Calculated properties

[r2SCAN+rVV10] Na2BaSnS4 [#121]: magnetization M = 0.00 Bohr magnetons per atom
[r2SCAN+rVV10] LiCuNbBr7 [C2], gap: HSE06, wavelength: 589, thickness: 500: calculated Kane parameter E_p for the transition across the lowest direct bandgap = 0.01 eV
[DFT-r2SCAN] CaBe2AsP [#10]: formation energy per atom = -0.81 eV per atom
[DFT-r2SCAN] Ba2CaWO6 [#87]: volumetric mass density = 6.66 g/cm^3, E_hull (compound itself excluded from the hull) = -69 meV atom⁻¹, E_coh = 6.19 eV per atom
[r2SCAN+rVV10] Ba3PbBr8 [Pm-3m]: volumetric mass density = 4.81 g/cm^3, E_coh = 3.95 eV per atom
[BEEF-vdW] Heusler ScNi2Sn [Fm-3m]: formation energy per atom = -0.55 eV per atom
[DFT-PBE] GeS [#63]: V/N = 21.3 A^3/atom; vs measured: GeS (Pnma): volume = 20.54 Å³/atom (diffraction)
[r2SCAN0] BeCl2 [#199]: calculated minimum direct energy gap = 9.08 eV, volumetric mass density = 1.67 g/cm^3, E_hull (compound itself excluded from the hull) = 15 meV atom⁻¹; vs measured: BeCl2 (orthorhombic, Ibam): density = 1.9 g/cm³
[DFT-HSE06] CaIn2P2 [#166]: calculated minimum direct energy gap = 1.17 eV
[DFT-HSE06] CaSiF6 [#148]: V/N = 15.2 A^3/atom
[DFT-r2SCAN] OsAsTe [#14]: volumetric mass density = 10.83 g/cm^3, E_hull (compound itself excluded from the hull) = 60 meV atom⁻¹, E_coh = 4.63 eV per atom; vs measured: density = 10.99 g/cm³ (arsenopyrite type, 298 K, X-ray density)
[r2SCAN+U] CoFeCrO4 [#74]: volumetric mass density = 5.26 g/cm^3
[DFT-r2SCAN] ThTcB4 [#65]: magnetization M = 0.00 Bohr magnetons per atom
[optB86b-vdW] AcPtSb [#216]: magnetization M = 0.00 Bohr magnetons per atom
[DFT-HSE06] Rb2PtAs2 [Pnma]: calculated E_g = 1.81 eV
[DFT-PBE] Zr2TaC2H2 [#166]: formation energy per atom = -0.75 eV per atom
[DFT-r2SCAN] TlWSbO6 [#46]: V/N = 15.2 A^3/atom
[DFT-PBE] KFeRuO4 [#82]: volumetric mass density = 3.44 g/cm^3, E_hull (compound itself excluded from the hull) = 181 meV atom⁻¹, E_coh = 4.71 eV per atom, density of states at the Fermi level = 0.12 per eV per atom
[r2SCAN+U] CaFeO3 [R3]: formation energy per atom = -2.13 eV per atom
[DFT-r2SCAN] UN [#166]: volumetric mass density = 14.14 g/cm^3, E_hull (compound itself excluded from the hull) = -113 meV atom⁻¹, E_coh = 6.64 eV per atom, density of states at the Fermi level = 0.60 per eV per atom; vs measured: UN (Fm-3m): density = 14.3 g/cm³ (298 K), cohesive energy = 1286 kJ/mol (heats of formation)
[r2SCAN+rVV10] Rb2Pt [Fm-3m]: calculated minimum direct energy gap = 1.80 eV
[DFT-r2SCAN] BaNi3In5 [#191]: shear elastic modulus = 29 GPa, modulus of elasticity in tension = 73 GPa
[DFT-r2SCAN] Sr13Cu2S5 [#156]: formation energy per atom = -1.22 eV per atom
[DFT-r2SCAN] LuY2H4 [#166]: magnetization M = 0.00 Bohr magnetons per atom
[DFT-r2SCAN] SrCu2P4 [Fddd]: magnetization M = 0.00 Bohr magnetons per atom
[DFT-r2SCAN] NiAs-type FeN [P63/mmc]: calculated E_g = 0.00 eV
[DFT-PBE] ZrNiBi [F-43m]: volumetric mass density = 9.59 g/cm^3, E_hull (compound itself excluded from the hull) = 73 meV atom⁻¹, E_coh = 4.82 eV per atom, density of states at the Fermi level = 0.71 per eV per atom
[DFT-PBE] MgScO(BO3) [#12]: formation energy per atom = -2.91 eV per atom
[DFT-r2SCAN] Zr2V3Si4 [#14]: volumetric mass density = 5.56 g/cm^3, E_hull (compound itself excluded from the hull) = -60 meV atom⁻¹, E_coh = 5.73 eV per atom, density of states at the Fermi level = 0.47 per eV per atom
[DFT-PBE] BiBr3 [#198]: V/N = 40.3 A^3/atom; vs measured: BiBr3 (C2/m): volume = 36.37 Å³/atom (diffraction)
[DFT-r2SCAN] Rh3P [#63]: formation energy per atom = -0.54 eV per atom
[DFT-r2SCAN] ZnVF4 [#109]: largest atomic magnetic moment = 2.25 Bohr magnetons, μ_0M_s = 0.00 T, lowest energy among non-FM spin configurations, referenced to FM = -2 meV per magnetic atom